When unstrained GaN (wurtzite, P63mc) is measured, the band gap is 3.5 eV. PBE0@PBE gives alpha-GaN (+2% [1-100] uniaxial strain, lateral dimensions fixed) a calculated VBM–CBM gap of 3.67 eV.
In experiments on Ag2O (Pn-3m), the band gap is 1.2 eV (300 K). PBE0 predicts that cubic Ag2O (Pn-3m) has a calculated VBM–CBM gap of 1.74 eV.
DFT (LDA) gives AlScO3 (C2/m) (+4.5% equibiaxial strain in (001)) a CBM effective mass of 0.51 m0.
PET-OMat-S (machine-learned potential) gives AgLi3Nd2 (R-3m) (+3% [0001] uniaxial strain) a V/N of 23.5 Å3/atom.
PET-OMAD-S (machine-learned potential) gives Pb3Ba (R-3m) (-2.25% equibiaxial strain in (0001)) a V/N of 31.7 Å3/atom.
PET-OMAD-S (machine-learned potential) predicts that Zn4RbAs3 (P4/mmm) has a bulk modulus of 36 GPa.
DFT (LDA) gives Bi3SbSe3Te3 (Cm) (+3% biaxial strain in the (001) plane, other dimensions held) (remark: doubtful: the gap is so narrow that the bands may be crossed or inverted) a calculated min. direct gap of 0.061 eV.
DFT-PBE predicts that ZnSnSe2 (P4/mmm) (in the SnZnTe2 lattice) has an average DOS within approximately ±0.2 eV of the Fermi level of 0.523 states/eV per atom and an average band velocity magnitude at E_F of 5.378 10⁵ m/s.
rigid-ion Morse (force field) gives SnTiBa2O6 (P4/mmm) (+4.5% equibiaxial strain in (001)) a strain energy per atom of 37.71 meV/atom and a direction-averaged in-plane stress σ_ip (positive for tension) of 9.263 GPa.
SevenNet-0 (machine-learned potential) gives Zn3O4 (Fd-3m) a V/N of 11.2 Å3/atom.
DFT-r2SCAN predicts that CrScSr2O5 (Ima2) has a net spin moment of 0.33 μB per atom.
When TaAlO4 (C2/m) is measured, the volume is 11.73 Å³/atom (diffraction). RPBE gives TaAlO4 (P-4m2) a V/N of 10.2 Å3/atom.